Computed values

Li2AlZn (space group Pmma), (2,2) superlattice; PBEsol; mass density: 3.015 g/cm^3; avg. NN distance rNN: 2.626 angstrom; a-axis length: 4.353 angstrom; lattice parameter b: 4.352 angstrom; lattice parameter c: 6.178 angstrom; average distance d_avg from Al to the 8 nearest atoms: 2.698 angstrom
CsK3Br4 (space group Pm-3m); PBEsol; mass density: 3.037 g/cm^3; avg. NN distance rNN: 3.390 angstrom; a-axis length: 6.779 angstrom; average distance d_avg from K to the 6 nearest atoms: 3.390 angstrom; average distance d_avg from Cs to the 6 nearest atoms: 3.390 angstrom
In2NP (space group P-4m2); PBEsol; mass density: 5.694 g/cm^3; avg. NN distance rNN: 2.294 angstrom; a-axis length: 3.846 angstrom; lattice parameter c: 5.414 angstrom; average distance from the In site to its 4 nearest neighbors: 2.359 angstrom
K4H3I (space group Pm-3m); PBEsol; mass density: 1.869 g/cm^3; avg. NN distance rNN: 3.168 angstrom; a-axis length: 6.336 angstrom; average distance d_avg from I to the 6 nearest atoms: 3.168 angstrom; average distance d_avg from H to the 6 nearest atoms: 3.168 angstrom
rhombohedral gallium(III) fluoride; PBEsol; mass density: 4.490 g/cm^3; avg. NN distance rNN: 1.901 angstrom; a-axis length: 4.970 angstrom; lattice parameter c: 13.15 angstrom; average distance d_avg from Ga to the 6 nearest atoms: 1.901 angstrom; vs experiment: density 4.47 g/cm³ (rhombohedral), a = 5.012, c = 12.99 Å (293 K, diffraction)
TaHfWC3 (space group I4mm); r2SCAN; mass density: 14.27 g/cm^3; avg. NN distance rNN: 2.222 angstrom; a-axis length: 3.167 angstrom; lattice parameter c: 13.44 angstrom; average distance from the Hf site to its 6 nearest neighbors: 2.251 angstrom
TiNbAl2 (space group I-4m2); PBEsol; mass density: 4.996 g/cm^3; avg. NN distance rNN: 2.723 angstrom; a-axis length: 3.851 angstrom; lattice parameter c: 8.731 angstrom; average distance from the Nb site to its 12 nearest neighbors: 2.848 angstrom
C15 CaIr2 (space group Fd-3m); PBEsol; mass density: 13.45 g/cm^3; avg. NN distance rNN: 2.799 angstrom; a-axis length: 7.486 angstrom; average distance from the Ca site to its 16 nearest neighbors: 3.138 angstrom; vs experiment: a = 7.545 Å (powder)
Ta3Sb (space group Pm-3n); PBEsol; mass density: 15.35 g/cm^3; avg. NN distance rNN: 2.697 angstrom; a-axis length: 5.239 angstrom; average distance from the Ta site to its 14 nearest neighbors: 3.044 angstrom; vs experiment: a = 5.265 Å (diffraction)
LaNi2B2C (space group I4/mmm); PBEsol; mass density: 7.050 g/cm^3; avg. NN distance rNN: 1.886 angstrom; a-axis length: 3.746 angstrom; lattice parameter c: 9.732 angstrom; average distance from the La site to its 4 nearest neighbors: 2.649 angstrom; vs experiment: a = 3.793 Å (298 K)
NbIr3 (space group Pm-3m); PBEsol; mass density: 19.01 g/cm^3; avg. NN distance rNN: 2.745 angstrom; a-axis length: 3.881 angstrom; average distance from the Nb site to its 12 nearest neighbors: 2.745 angstrom; vs experiment: density 18.8 g/cm³ (L12), a = 3.893 Å (diffraction)
zinc-blende carborundum, biaxial ε∥ = +2%, (110) plane; PBEsol; mass density: 3.114 g/cm^3; avg. NN distance rNN: 1.898 angstrom; shortest Si–neighbor distance in the first coordination shell: 1.898 angstrom; maximum distance from Si to its first-shell neighbors: 1.918 angstrom; ε⊥ (normal to the (110) plane): -0.550 %; vs experiment: unstrained SiC (β, cubic, F-43m): density 3.21 g/cm³ (theoretical)
half-Heusler MgCuSb; PBEsol; mass density: 5.938 g/cm^3; avg. NN distance rNN: 2.670 angstrom; a-axis length: 6.167 angstrom; average distance from the Sb site to its 4 nearest neighbors: 2.670 angstrom; vs experiment: a = 6.15 Å
Ta2VN3 (space group P-6m2); PBEsol; mass density: 12.66 g/cm^3; avg. NN distance rNN: 2.150 angstrom; a-axis length: 2.870 angstrom; lattice parameter c: 8.361 angstrom; average distance from the Ta site to its 6 nearest neighbors: 2.197 angstrom
LaAlO3 (space group P-6m2); PBEsol; mass density: 4.329 g/cm^3; avg. NN distance rNN: 2.088 angstrom; a-axis length: 5.774 angstrom; lattice parameter c: 2.841 angstrom; average distance from the Al site to its 6 nearest neighbors: 2.017 angstrom; vs experiment: LaAlO3 (perovskite, R-3c): density 6.532 g/cm³ (from unit-cell volume)
ZnTe (space group R3m); PBEsol; mass density: 5.739 g/cm^3; avg. NN distance rNN: 2.626 angstrom; a-axis length: 4.291 angstrom; lattice parameter c: 10.50 angstrom; minimum nearest-neighbour distance for Zn: 2.626 angstrom; vs experiment: ZnTe (F-43m): density 5.636 g/cm³ (300 K)
SnSi2 (space group I-4m2); PBEsol; mass density: 3.963 g/cm^3; avg. NN distance rNN: 2.487 angstrom; a-axis length: 4.096 angstrom; lattice parameter c: 17.47 angstrom; average distance from the Sn site to its 4 nearest neighbors: 2.566 angstrom
Ta2VCN2 (space group P3m1); PBEsol; mass density: 12.36 g/cm^3; avg. NN distance rNN: 2.156 angstrom; a-axis length: 2.902 angstrom; lattice parameter c: 8.342 angstrom; average distance from the V site to its 6 nearest neighbors: 2.123 angstrom
TaVC2 (space group R3m); PBEsol; mass density: 8.568 g/cm^3; avg. NN distance rNN: 1.973 angstrom; a-axis length: 3.278 angstrom; lattice parameter c: 15.99 angstrom; average distance from the V site to its 4 nearest neighbors: 1.951 angstrom
SrCdO2 (space group P4/mmm); PBEsol; mass density: 6.444 g/cm^3; avg. NN distance rNN: 2.451 angstrom; average distance d_avg from Cd to the 6 nearest atoms: 2.463 angstrom; average distance d_avg from Sr to the 6 nearest atoms: 2.463 angstrom
Ta2WIr (space group P4/mmm); PBEsol; mass density: 18.89 g/cm^3; avg. NN distance rNN: 2.760 angstrom; a-axis length: 3.224 angstrom; lattice parameter c: 6.242 angstrom; average distance from the Ir site to its 8 nearest neighbors: 2.769 angstrom
CaAl2Si2-type BaMg2As2 (space group P-3m1); PBEsol; mass density: 4.221 g/cm^3; avg. NN distance rNN: 2.822 angstrom; a-axis length: 4.464 angstrom; lattice parameter c: 7.655 angstrom; average distance from the As site to its 4 nearest neighbors: 2.704 angstrom
chalcopyrite GaAlN2; PBEsol; mass density: 4.744 g/cm^3; avg. NN distance rNN: 1.906 angstrom; a-axis length: 4.434 angstrom; lattice parameter c: 8.883 angstrom; average distance from the N site to its 4 nearest neighbors: 1.921 angstrom
hcp lanthanum metal; PBEsol; mass density: 6.689 g/cm^3; avg. NN distance rNN: 3.649 angstrom; a-axis length: 3.658 angstrom; lattice parameter c: 5.950 angstrom; average distance from the La site to its 12 nearest neighbors: 3.654 angstrom; vs experiment: La (phase not stated): density 6.15 g/cm³ (293 K, one allotrope, not named)
Cu3Ga2 (space group R-3m); PBEsol; mass density: 8.542 g/cm^3; avg. NN distance rNN: 2.454 angstrom; a-axis length: 4.190 angstrom; lattice parameter c: 12.66 angstrom; average distance from the Cu site to its 14 nearest neighbors: 2.720 angstrom
tantalum diphosphide (TaP2) (space group P6/mmm); r2SCAN; mass density: 9.215 g/cm^3; avg. NN distance rNN: 2.535 angstrom; a-axis length: 4.152 angstrom; lattice parameter c: 2.931 angstrom; average distance from the P site to its 3 nearest neighbors: 2.397 angstrom; vs experiment: TaP2 (C2/m): density 8.521 g/cm³ (X-ray)
C15 LaRh2 (space group Fd-3m); r2SCAN; mass density: 10.22 g/cm^3; avg. NN distance rNN: 2.861 angstrom; a-axis length: 7.651 angstrom; average distance from the La site to its 16 nearest neighbors: 3.207 angstrom; vs experiment: a = 7.628 Å (diffraction)
Sn3WO8 (space group Immm); PBEsol; mass density: 7.508 g/cm^3; avg. NN distance rNN: 2.017 angstrom; a-axis length: 6.532 angstrom; lattice parameter b: 6.721 angstrom; lattice parameter c: 6.730 angstrom; average distance d_avg from Sn to the 6 nearest atoms: 2.111 angstrom
Ti2RuMo (space group P4/mmm); PBEsol; mass density: 8.275 g/cm^3; avg. NN distance rNN: 2.662 angstrom; a-axis length: 3.070 angstrom; lattice parameter c: 6.234 angstrom; average distance from the Mo site to its 8 nearest neighbors: 2.693 angstrom
PdCuSnSb (space group P3m1); PBEsol; mass density: 8.857 g/cm^3; avg. NN distance rNN: 2.660 angstrom; a-axis length: 4.113 angstrom; lattice parameter c: 5.252 angstrom; average distance from the Cu site to its 8 nearest neighbors: 2.681 angstrom
Zr2HfN3 (space group P-3m1); PBEsol; mass density: 9.559 g/cm^3; avg. NN distance rNN: 2.254 angstrom; a-axis length: 3.205 angstrom; lattice parameter c: 7.868 angstrom; average distance from the Hf site to its 6 nearest neighbors: 2.243 angstrom
osmium(IV) sulfide (OsS2) (space group P4_2/mnm); PBEsol; mass density: 8.253 g/cm^3; avg. NN distance rNN: 2.308 angstrom; a-axis length: 5.282 angstrom; lattice parameter c: 3.669 angstrom; average distance from the S site to its 3 nearest neighbors: 2.319 angstrom; vs experiment: OsS2 (cubic, Pa-3): density 9.47 g/cm³